First-principles data

- triclinic Cd$_3$ZnS$_3$Te (P1, #1), substitutional In on the Cd site ($\mathrm{In_{Cd}}$) (site 2 of 6), 1 out of 12: DFT-HSE06 computed maximum bandgap in the neighbourhood of the Fermi energy 1.397 eV, computed energy gap between occupied and unoccupied states 0.000 eV
- LiInRh4O8 (F-43m): DFT-HSE06 computed maximum bandgap in the neighbourhood of the Fermi energy 2.354 eV, computed energy gap between occupied and unoccupied states 2.354 eV
- rhombohedral NaBa$_3$NbO$_6$ (R-3c, #167), neutral Ba interstitial ($\mathrm{Ba_{i}}$), calculated in a cell of 44 atoms: DFT-r2SCAN computed maximum bandgap in the neighbourhood of the Fermi energy 3.643 eV, computed energy gap between occupied and unoccupied states 0.000 eV
- tetragonal ordered Cs$_{1.5}$K$_{0.5}$S (P-4m2, #115), substitutional Rb on the Cs site ($\mathrm{Rb_{Cs}}$) (site 2 of 3), 1 out of 12: TPSSh computed maximum bandgap in the neighbourhood of the Fermi energy 2.924 eV, computed energy gap between occupied and unoccupied states 2.924 eV
- orthorhombic Na$_4$TlI$_5$ (Immm, #71), substitutional Cd on the Na site ($\mathrm{Cd_{Na}}$) (site 1 of 2), 1 out of 12: N12-SX computed maximum bandgap in the neighbourhood of the Fermi energy 1.551 eV, computed energy gap between occupied and unoccupied states 0.789 eV, net magnetic moment of the simulation cell (spin only) 1 μ_B, maximum spin magnetic moment on a single atom 0.337 μ_B
- InAl2P3 (R3): vdW-DF2 computed maximum bandgap in the neighbourhood of the Fermi energy 1.852 eV, computed energy gap between occupied and unoccupied states 1.852 eV
- triclinic CoBiAsO$_5$ (P-1, #2), neutral antisite Co on the As sublattice ($\mathrm{Co_{As}}$), calculated in a cell of 32 atoms: DFT-HSE06 (remark: doubtful: the run may have ended in a false, metastable or unconverged electronic or spin state) computed maximum bandgap in the neighbourhood of the Fermi energy 0.887 eV, computed energy gap between occupied and unoccupied states 0.887 eV, net magnetic moment of the simulation cell (spin only) 16 μ_B, maximum spin magnetic moment on a single atom 3.134 μ_B
- gamma-tellurium(IV) oxide, substitutional H on the O site ($\mathrm{H_{O}}$) (next to 1 Te), 1 out of 16: TASK computed maximum bandgap in the neighbourhood of the Fermi energy 1.937 eV, computed energy gap between occupied and unoccupied states 0.743 eV [lab value: undoped TeO2 (α, P41212): optical gap 3.75 eV]
- monoclinic Pb$_7$S$_3$Se$_4$ (Cm, #8), substitutional Te on the Se site ($\mathrm{Te_{Se}}$) (site 1 of 4), 1 out of 12: DFT-HSE06 computed maximum bandgap in the neighbourhood of the Fermi energy 0.831 eV, computed energy gap between occupied and unoccupied states 0.831 eV
- Ba2ScBiO6 (R-3), Cl substituting for O, 1 in 18: HISS computed maximum bandgap in the neighbourhood of the Fermi energy 2.046 eV, computed energy gap between occupied and unoccupied states 1.387 eV, net magnetic moment of the simulation cell (spin only) 1 μ_B, maximum spin magnetic moment on a single atom 0.172 μ_B
- Ge2KRb3Zn2 (Pm, no. 6), Ba on the Rb site (Ba_{Rb}) (site 3 of 3), substitution level 1/12: DFT-PBEsol computed maximum bandgap in the neighbourhood of the Fermi energy 0.352 eV, computed energy gap between occupied and unoccupied states 0.000 eV
- stannite Cu$_2$CdSiTe$_4$: DD-r2SCANH computed maximum bandgap in the neighbourhood of the Fermi energy 1.227 eV, computed energy gap between occupied and unoccupied states 1.227 eV
- Ga5Al3P5As3 (Pm), neutral As-on-Al antisite (site 2 of 3), 32-atom cell: DFT-HSE06 computed maximum bandgap in the neighbourhood of the Fermi energy 0.666 eV, computed energy gap between occupied and unoccupied states 0.000 eV
- monoclinic PbCO$_2$Cl (C2/m, #12), substitutional B on the C site ($\mathrm{B_{C}}$), 1 out of 8: evGW@r2SCAN computed maximum bandgap in the neighbourhood of the Fermi energy 3.594 eV, computed energy gap between occupied and unoccupied states 3.594 eV
- Mg2C3 (C2/m), Ca substituting for Mg, 1 in 24: HISS computed maximum bandgap in the neighbourhood of the Fermi energy 2.536 eV, computed energy gap between occupied and unoccupied states 2.536 eV
- monoclinic Sr$_2$AuBiO$_6$ (C2/m, #12), neutral Bi interstitial ($\mathrm{Bi_{i}}$), calculated in a cell of 50 atoms: DFT-HSE06 computed maximum bandgap in the neighbourhood of the Fermi energy 1.276 eV, computed energy gap between occupied and unoccupied states 0.960 eV, net magnetic moment of the simulation cell (spin only) 1 μ_B, maximum spin magnetic moment on a single atom 0.191 μ_B
- rhombohedral Hg$_2$NiTeO$_6$ (R-3, #148): r2SCAN+rVV10 (remark: not the ground state) computed maximum bandgap in the neighbourhood of the Fermi energy 0.454 eV, computed energy gap between occupied and unoccupied states 0.454 eV
- orthorhombic BaAl$_2$S$_2$Se$_2$ (Cccm, #66), substitutional O on the S site ($\mathrm{O_{S}}$), 1 out of 8: DD-r2SCANH computed maximum bandgap in the neighbourhood of the Fermi energy 5.050 eV, computed energy gap between occupied and unoccupied states 5.050 eV
- orthorhombic ordered GaTe$_{0.25}$Se$_{0.75}$ (Pmn2$_1$, #31), substitutional Ge on the Ga site ($\mathrm{Ge_{Ga}}$) (site 3 of 4), 1 out of 16: DFT (LDA) computed maximum bandgap in the neighbourhood of the Fermi energy 0.289 eV, computed energy gap between occupied and unoccupied states 0.000 eV
- gamma-gallium monoselenide (R3m, #160), substitutional Mo on the Se site ($\mathrm{Mo_{Se}}$) (site 2 of 2), 1 out of 14: r2SCAN+rVV10 (remark: doubtful: the moment doesn't fit the electron count, so bands are partly filled on this k-mesh) computed maximum bandgap in the neighbourhood of the Fermi energy 0.943 eV, computed energy gap between occupied and unoccupied states 0.000 eV [lab value: undoped GaSe (R3m): band gap 2.0 eV]
- hexagonal InGaS$_3$ (P6$_1$, #169): DFT-HSE06 computed maximum bandgap in the neighbourhood of the Fermi energy 3.208 eV, computed energy gap between occupied and unoccupied states 3.208 eV [lab value: band gap 2.73 eV (imaging spectroscopic ellipsometry)]
- In5AlPSb5 (P1), neutral P-on-Sb antisite (site 2 of 5), 36-atom cell: HISS computed maximum bandgap in the neighbourhood of the Fermi energy 0.553 eV, computed energy gap between occupied and unoccupied states 0.553 eV
- Li9NS3 (Pm-3m): HISS computed maximum bandgap in the neighbourhood of the Fermi energy 4.020 eV, computed energy gap between occupied and unoccupied states 4.020 eV
- rhombohedral perovskite lanthanum aluminium oxide, substitutional P on the Al site ($\mathrm{P_{Al}}$), 25% P substitution: DFT-HSE06 computed maximum bandgap in the neighbourhood of the Fermi energy 3.755 eV, computed energy gap between occupied and unoccupied states 3.755 eV [lab value: undoped LaAlO3 (R-3c): band gap 5.6 eV (single crystal, optical measurement)]
- 4H-zinc monosulfide (P6$_3$mc, #186), substitutional Pb on the Zn site ($\mathrm{Pb_{Zn}}$) (site 1 of 2), 1 out of 16: HISS computed maximum bandgap in the neighbourhood of the Fermi energy 2.381 eV, computed energy gap between occupied and unoccupied states 2.381 eV [lab value: undoped ZnS (4H, P63mc): band gap 3.85 eV]
- triclinic InPS$_2$Se$_2$ (P1, #1): DFT-HSE06 computed maximum bandgap in the neighbourhood of the Fermi energy 2.971 eV, computed energy gap between occupied and unoccupied states 2.971 eV
- Mg2CdZnSe4 (I-42m), As substituting for Se, 1 in 16: DFT-HSE06 (remark: doubtful) computed maximum bandgap in the neighbourhood of the Fermi energy 1.622 eV, net magnetic moment of the simulation cell (spin only) 1 μ_B, maximum spin magnetic moment on a single atom 0.356 μ_B
- tetragonal CdZnGeSe$_4$ (I-4, #82), substitutional Ga on the Zn site ($\mathrm{Ga_{Zn}}$), 1 out of 5: DFT-HSE06 computed maximum bandgap in the neighbourhood of the Fermi energy 1.568 eV, computed energy gap between occupied and unoccupied states 0.000 eV
- cubic NaPbIrH$_6$ (F-43m, #216), substitutional Mn on the Ir site ($\mathrm{Mn_{Ir}}$), 1 out of 4: B3PW91 computed maximum bandgap in the neighbourhood of the Fermi energy 1.498 eV, computed energy gap between occupied and unoccupied states 0.000 eV, net magnetic moment of the simulation cell (spin only) 2 μ_B, maximum spin magnetic moment on a single atom 2.269 μ_B
- tetragonal Ga$_4$BAs$_5$ (I-4, #82), substitutional Ge on the As site ($\mathrm{Ge_{As}}$) (next to 4 Ga), 1 out of 15: DFT-HSE06 computed maximum bandgap in the neighbourhood of the Fermi energy 1.702 eV, computed energy gap between occupied and unoccupied states 0.000 eV
- In2Si2O7 (C2/m), As substituting for Si, 1 in 8: DFT-PBEsol computed maximum bandgap in the neighbourhood of the Fermi energy 2.390 eV, computed energy gap between occupied and unoccupied states 0.000 eV
- chalcopyrite silver aluminium diselenide, substitutional Fe on the Al site ($\mathrm{Fe_{Al}}$), 1 out of 8: DFT-HSE06 computed maximum bandgap in the neighbourhood of the Fermi energy 1.763 eV, computed energy gap between occupied and unoccupied states 1.763 eV, net magnetic moment of the simulation cell (spin only) 5 μ_B, maximum spin magnetic moment on a single atom 3.893 μ_B [lab value: undoped AgAlSe2 (I-42d): band gap 2.5 eV]